Simulation summary

Q: What does r2SCAN+rVV10 give for HfTaAs2 (P-6m2)?
A: The atomic volume is 18 Å³/atom.

Q: What does r2SCAN+rVV10 give for MgZnBe2S4 (I-4)?
A: The atomic volume is 17 Å³/atom.

Q: What does r2SCAN+rVV10 give for NbW5B3 (Ima2)?
A: The atomic volume is 12 Å³/atom.

Q: What does r2SCAN+U give for Tl2TiO3 (Pnma)?
A: The atomic volume is 19 Å³/atom.

Q: What does DFT-r2SCAN give for Sc2Si3 (P6/mmm)?
A: The atomic volume is 18 Å³/atom.

Q: What does DFT-r2SCAN give for Cs2HfO3 (Cmcm)?
A: The atomic volume is 22 Å³/atom.

Task: estimate the DFT-r2SCAN result for Hg2Al2Sb2TeSe (Cmm2).
Answer: atomic volume 31 Å³/atom

Task: estimate the r2SCAN+U result for AgMnF6 (P-1).
Answer: atomic volume 13 Å³/atom

Q: What does DFT-r2SCAN give for MnSe (P63mc)?
A: The atomic volume is 25 Å³/atom.
In experiments on it, the volume is 24.70 Å³/atom (diffraction).

Task: estimate the DFT-r2SCAN result for Fe3Ga2Si3 (P-1).
Answer: atomic volume 12 Å³/atom

Task: estimate the DFT-r2SCAN result for LiNi2Al (Fm-3m).
Answer: atomic volume 11 Å³/atom

Q: What does DFT-r2SCAN give for Pt2US4 (I4_1/a)?
A: The atomic volume is 20 Å³/atom.

Task: estimate the DFT-r2SCAN result for LiNb2O4 (P-3m1).
Answer: atomic volume 11 Å³/atom

Task: estimate the HSEsol result for Sr2MgAs2 (Cmc21).
Answer: atomic volume 28 Å³/atom

Task: estimate the DFT-r2SCAN result for Bi2SeS2 (Pnma).
Answer: atomic volume 28 Å³/atom

Task: estimate the DFT-HSE06 result for SrMg2N2 (P6_3/mmc).
Answer: atomic volume 14 Å³/atom

Q: What does r2SCAN+rVV10 give for PdBi2 (P4/mmm)?
A: The atomic volume is 26 Å³/atom.
Experiment gives PdBi2 (I4/mmm) a volume of 24.46 Å³/atom (diffraction).

Q: What does DFT-r2SCAN give for Ca10Sc2N7 (P-3m1)?
A: The atomic volume is 21 Å³/atom.

Q: What does DFT-PBEsol give for Li4RhAu6Ge6 (Im-3m)?
A: The atomic volume is 16 Å³/atom.

Task: estimate the DFT-r2SCAN result for BaTa2Si4O14 (Cmm2).
Answer: atomic volume 15 Å³/atom

Q: What does r2SCAN+rVV10 give for SrCd2As2 (P-3m1)?
A: The atomic volume is 25 Å³/atom.

Task: estimate the r2SCAN+rVV10 result for ZrF4·3H2O (P-1).
Answer: atomic volume 9 Å³/atom
In experiments on it, the volume is 9.37 Å³/atom (diffraction).

Q: What does DFT-PBEsol give for ZrN (P-3m1)?
A: The atomic volume is 12 Å³/atom.
In the lab, ZrN (Fm-3m) shows a volume of 11.99 Å³/atom (diffraction).

Task: estimate the DFT-r2SCAN result for GdAgTi2O6 (Pmn2_1).
Answer: atomic volume 11 Å³/atom